With r²SCAN, we obtain for CuCdFe4O8 [Cm, No. 8] a maximum local magnetic moment of 3.81 Bohr magnetons, a saturation magnetic polarisation J_s of 0.00 T and an E(lowest non-FM order) − E(FM) of -140 meV per magnetic atom. Calculations on Mn3GeN [Cmcm, No. 63] with GGA-PBE yield a maximum local magnetic moment of 2.26 Bohr magnetons, a saturation magnetic polarisation J_s of 0.45 T and an abs(P(E_F)) of 14 %. As measured, Mn3GeN (T4 tetragonal, I4/mcm) has a saturation moment per atom of 0.158 μB (approximate, extrapolated to 0 K and infinite field). With r²SCAN+U, we obtain for RbFe(SO4)2 [P-3, No. 147] a maximum local magnetic moment of 4.07 Bohr magnetons, a saturation magnetic polarisation J_s of 0.00 T and an E(lowest non-FM order) − E(FM) of -4 meV per magnetic atom. Calculations on Cs3NiO2(O2)2 [P-1, No. 2] with r²SCAN+U (remark: the magnetic order is undecided) yield a maximum local magnetic moment of 0.83 Bohr magnetons, a saturation magnetic polarisation J_s of 0.10 T and an E(lowest non-FM order) − E(FM) of -0.8 meV per magnetic atom. With GGA-PBE, we obtain for PuPdSn [P-62m] a maximum local magnetic moment of 5.06 Bohr magnetons, a saturation magnetic polarisation J_s of 0.00 T, an abs(P(E_F)) of 0.0 % and an E(lowest non-FM order) − E(FM) of -2 meV per magnetic atom. With r²SCAN, we obtain for Ti2O2F [C2/c, No. 15] a maximum local magnetic moment of 0.75 Bohr magnetons, a saturation magnetic polarisation J_s of 0.00 T, an abs(P(E_F)) of 0.0 % and an E(lowest non-FM order) − E(FM) of -43.1 meV per magnetic atom. Calculations on TiCuAl [Cmcm, No. 63] with r²SCAN yield a maximum local magnetic moment of 0.97 Bohr magnetons, a saturation magnetic polarisation J_s of 0.35 T, an abs(P(E_F)) of 14 % and an E(lowest non-FM order) − E(FM) of 35 meV per magnetic atom. With r²SCAN, we obtain for CaZrSi [P4/nmm, No. 129] a maximum local magnetic moment of 0.17 Bohr magnetons, a saturation magnetic polarisation J_s of 0.07 T, an abs(P(E_F)) of 28 % and an E(lowest non-FM order) − E(FM) of 2 meV per magnetic atom. With r²SCAN+rVV10, we obtain for PdRuF7 [P2_1/m, No. 11] a maximum local magnetic moment of 1.52 Bohr magnetons, a saturation magnetic polarisation J_s of 0.00 T and an E(lowest non-FM order) − E(FM) of -6 meV per magnetic atom. Calculations on CrVO3 [Ibca, No. 73] with r²SCAN+U (remark: the magnetic order is undecided) yield a maximum local magnetic moment of 2.46 Bohr magnetons, a saturation magnetic polarisation J_s of 0.69 T and an E(lowest non-FM order) − E(FM) of -1 meV per magnetic atom. With r²SCAN+U, we obtain for LiFe2F6 [C2, No. 5] a maximum local magnetic moment of 4.09 Bohr magnetons, a saturation magnetic polarisation J_s of 0.12 T and an E(lowest non-FM order) − E(FM) of -51 meV per magnetic atom. Calculations on Fe5CoP2 [C2, No. 5] with r²SCAN yield a maximum local magnetic moment of 2.79 Bohr magnetons, a saturation magnetic polarisation J_s of 1.66 T, an abs(P(E_F)) of 47 % and an E(lowest non-FM order) − E(FM) of 30 meV per magnetic atom. With HSE, we obtain for TlMoCl4 [C2/m] a maximum local magnetic moment of 2.03 Bohr magnetons, a saturation magnetic polarisation J_s of 0.00 T and an E(lowest non-FM order) − E(FM) of -22 meV per magnetic atom. With GGA-PBE, we obtain for L12 Ni3Pt a maximum local magnetic moment of 0.74 Bohr magnetons, a saturation magnetic polarisation J_s of 0.59 T, an abs(P(E_F)) of 74 % and an E(lowest non-FM order) − E(FM) of 46 meV per magnetic atom. Experimentally, it has a saturation moment per atom of 0.415 μB (Cu3Au type, 0 K, ordered state). With r²SCAN+U, we obtain for KCr2F6 [F222, No. 22] a maximum local magnetic moment of 3.09 Bohr magnetons, a saturation magnetic polarisation J_s of 0.00 T and an E(lowest non-FM order) − E(FM) of -6 meV per magnetic atom. Calculations on V3O5 [Cmcm] with r²SCAN+U yield a maximum local magnetic moment of 1.44 Bohr magnetons, a saturation magnetic polarisation J_s of 0.65 T, an abs(P(E_F)) of 100 % and an E(lowest non-FM order) − E(FM) of 8 meV per magnetic atom. In experiments on V3O5 (P2/c), the ordered moment is 0.67 μB (for V, 1.5 K, neutron powder diffraction). Calculations on MoKrI3 [Pmma, No. 51] with r²SCAN+rVV10 yield a maximum local magnetic moment of 2.12 Bohr magnetons, a saturation magnetic polarisation J_s of 0.00 T and an E(lowest non-FM order) − E(FM) of -178 meV per magnetic atom. With r²SCAN, we obtain for Mn3OsN [Pm-3m, No. 221] a maximum local magnetic moment of 2.95 Bohr magnetons, a saturation magnetic polarisation J_s of 0.00 T, an abs(P(E_F)) of 0.0 % and an E(lowest non-FM order) − E(FM) of -212.3 meV per magnetic atom. Calculations on Gd3W2B10 [P2/m, No. 10] with r²SCAN yield a maximum local magnetic moment of 6.99 Bohr magnetons, a saturation magnetic polarisation J_s of 1.49 T, an abs(P(E_F)) of 20 % and an E(lowest non-FM order) − E(FM) of 2 meV per magnetic atom. With r²SCAN, we obtain for YUAs2 [R-3m, No. 166] a maximum local magnetic moment of 2.38 Bohr magnetons, a saturation magnetic polarisation J_s of 0.00 T, an abs(P(E_F)) of 0.0 % and an E(lowest non-FM order) − E(FM) of -13 meV per magnetic atom. Calculations on EuMnB4 [Cmmm, No. 65] with r²SCAN (remark: the magnetic order is undecided) yield a maximum local magnetic moment of 6.40 Bohr magnetons, a saturation magnetic polarisation J_s of 0.00 T, an abs(P(E_F)) of 0.0 % and an E(lowest non-FM order) − E(FM) of -80 meV per magnetic atom. With r²SCAN+U, we obtain for PuVO4 [I41/amd] a maximum local magnetic moment of 4.34 Bohr magnetons, a saturation magnetic polarisation J_s of 0.00 T and an E(lowest non-FM order) − E(FM) of -6 meV per magnetic atom. With r²SCAN, we obtain for V2Se [P4/nmm, No. 129] (remark: the magnetic order is undecided) a maximum local magnetic moment of 0.86 Bohr magnetons, a saturation magnetic polarisation J_s of 0.00 T and an abs(P(E_F)) of 0.0 %. With r²SCAN, we obtain for CrPdAu3 [Cmcm] a maximum local magnetic moment of 3.48 Bohr magnetons, a saturation magnetic polarisation J_s of 0.00 T, an abs(P(E_F)) of 0.0 % and an E(lowest non-FM order) − E(FM) of -376 meV per magnetic atom.